Computed values

Li2ZrBr4Cl2 [C2/m, monoclinic] by diffusion Monte Carlo on cohesion (with LDA's fixed nodes, against r²SCAN) -> DMC correction to E_coh 0.09 eV/atom
Ba2Bi2O2Se3 [C2/m, monoclinic] by PBE -> average volume per atom 28 A^3/atom [experimental value: Ba2Bi2O2Se3 (P21/c): volume 26.45 Å³/atom (295 K, diffraction)]
Li2WCl6 [C2/m, monoclinic] by r²SCAN+rVV10 (remark: the magnetic order is undecided) -> magnetization M 0.0 μB per atom
RbPt4Sb2 [Cmcm] by r²SCAN+rVV10 -> mass density 11.61 g/cm³, E_hull (compound itself excluded from the hull) 10 meV/atom, E_coh 4.78 eV/atom, electronic density of states at the Fermi level N(EF) 0.59 per eV per atom
K3Cu3As2 [R-3m, rhombohedral] by HSE06 -> theoretical direct band gap 2.03 eV, mass density 3.75 g/cm³, E_hull (compound itself excluded from the hull) -46 meV/atom
kagome iron monostannide [P6/mmm, hexagonal] by r2SCAN -> magnetization M 1.2 μB per atom
MgCdGe2P4 [I-4] by r²SCAN+rVV10 -> ΔHf -0.3 eV/atom
K2LiFe3Se4 [Cm, monoclinic] by r2SCAN -> ferromagnetic stabilization energy relative to the lowest competing magnetic order -21 meV per magnetic atom
Tm5Re2O12 [C2/m, monoclinic] by r2SCAN -> ΔHf -3.3 eV/atom
BaVS3 [P21/c] by r2SCAN -> ΔHf -1.5 eV/atom
Lu2Pd2Pb [P4/mbm] by PBE -> theoretical band gap 0.0 eV
CrIrO4 [Cmmm, orthorhombic] by r²SCAN+U -> shear modulus 113 GPa, Young's modulus E 293 GPa